Calculated properties

TaW2Mo [C2/m] / r²SCAN / mean atomic volume: 16.2 Å3/atom
K3TaS2Se2 [Fmm2] / PET-OMAD-S (machine-learned potential) / GH: 5.62 GPa / modulus of elasticity (Hill average): 15.16 GPa / Hill-averaged Poisson ratio: 0.348 / longitudinal sound velocity vl (polycrystalline): 2.593 km/s / aggregate shear-wave velocity VS: 1.253 km/s / Debye temperature derived from elastic moduli: 134.7 K
InSnSb [P3m1], -0.75% uniaxial deformation along [0001] / OFR2 / calculated band gap: 0.00 eV
Sc4InN2S [P-6m2] / LDA / density of states within about 0.2 eV of the Fermi energy: 0.435 states/eV per atom
KLi3AgNBr2 [R3m] / HSE / effective mass of electrons: 0.09 m_0
LiTlCl2 [Cmcm], -3% (010) biaxial strain / r²SCAN / E_strain: 4.186 meV per atom / average in-plane stress (σxx + σyy)/2 (tensile > 0): -0.901 GPa
Hf4AlPb [I422] / optB88-vdW / mean atomic volume: 21.7 Å3/atom
Sc4Mo4Sn3Ge [I4mm] / HSE / mean atomic volume: 19.4 Å3/atom
3C-SiC [F-43m], +1% biaxial strain in the (111) plane / PBEsol on HSE06 bands + spin-orbit coupling / one-third of the trace of the electron mobility tensor at 300 K: 2001 cm²/Vs / average electron mobility in the strained plane at 300 K: 2033 cm²/Vs / electron mobility μe normal to the strain plane at 300 K: 1938 cm²/Vs / isotropically averaged hole mobility (T = 300 K): 303.7 cm²/Vs / 300 K average hole mobility in the plane of the applied strain: 106.3 cm²/Vs / out-of-plane hole mobility at 300 K (normal to the strain plane): 698.3 cm²/Vs; vs lab value: unstrained SiC (F-43m): hole mobility = 100 cm²/(V s) (295 K, Hall mobility); unstrained SiC (zincblende, F-43m): electron mobility = 950 cm²/(V s) (298 K)
Cd2Zn4S2TeSe3 [C2] / r²SCAN / mean atomic volume: 24.5 Å3/atom
CsScTe2 [P63/mmc] / LDA / E_form: -1.29 eV per atom
Rb2CaThTe4 [P2/m] / r²SCAN / mean atomic volume: 39.7 Å3/atom
As4S3O [P1], +1.5% (001) biaxial strain / r2SCAN+D3(BJ) (remark: without LO-TO splitting) / highest optical phonon frequency at Γ: 520 1/cm
Sr4SiGeO8 [F222], +0.75% [100]/[001] shear strain / r²SCAN (remark: without LO-TO splitting) / highest optical phonon frequency at Γ: 884 1/cm
ZrPtGe [P63mc] / r2SCAN+rVV10 / E_form: -1.05 eV per atom
ZnLuGaSe2STe [P1] / GGA-PBEsol (remark: without LO-TO splitting) / highest optical phonon frequency at Γ: 325 1/cm